Calculated properties

1. ordered W₀.₅Mo₀.₅S₂ (P3̄m1): HSE06@PBE calculated smallest direct gap 2.068 eV; vs experiment: W0.5Mo0.5S2 (alloy, 2H, P63/mmc): smallest direct gap = 1.94 eV (80 K, reflectance spectroscopy)
2. Mg2SSe (P-4m2), +1.6% uniaxial strain along [001], other dimensions held: GGA-PBEsol calculated smallest direct gap 2.631 eV
3. GeSiN2O (Cm), +2% biaxial strain in the (001) plane: HSE06@PBE calculated smallest direct gap 4.890 eV
4. BiSbS₃, ultrathin sheet, under an in-plane biaxial strain of +6%: HSE06@PBE calculated smallest direct gap 1.722 eV
5. Na₃SbO₃ (I4̄3m), P = 6 GPa: HSE06@PBE calculated smallest direct gap 4.088 eV
6. cubic CsPbF3 (Pm-3m): vdW-DF-cx calculated smallest direct gap 2.861 eV
7. ScSbSeTe₂, ultrathin sheet, +0.5% uniaxial strain along the shortest lattice vector: HSE calculated smallest direct gap 1.339 eV
8. ordered CdSe₀.₅Te₀.₅ (P4̄m2), +1% biaxial strain parallel to (001): HSE06@PBE calculated smallest direct gap 1.242 eV
9. Cd₂HgZnS₄ (P3m1): HSE06@PBE calculated smallest direct gap 1.579 eV
10. SrAs₂O₆ (P3̄1m): GW (G0W0@PBE) calculated smallest direct gap 6.494 eV
11. LiBiO3 (R-3c), +2% biaxial strain in the (0001) plane: PBEsol+D3 calculated smallest direct gap 0.358 eV; vs experiment: unstrained LiBiO3 (Pccn): optical gap = 1.7 eV (diffuse reflectance)
12. Cu₂WS₂Se₂ (Fmm2), P = 2 GPa: HSEsol calculated smallest direct gap 1.976 eV
13. Ca₂TiSnO₆ (I4/m): LDA+U calculated smallest direct gap 3.399 eV
14. In₃Ga₂AlP₆ (Cm): HSE06@PBE calculated smallest direct gap 1.975 eV
15. TiSiO₄ (titanium orthosilicate) (Cc), with the lattice vectors of GeSiO₄: HSE calculated smallest direct gap 5.727 eV
16. B1 potassium fluoride, under uniaxial strain of +1% in the [111] direction: HSE06@PBE calculated smallest direct gap 8.382 eV; vs experiment: unstrained KF (rock salt, Fm-3m): band gap = 10.8 eV (mostly low-temperature values)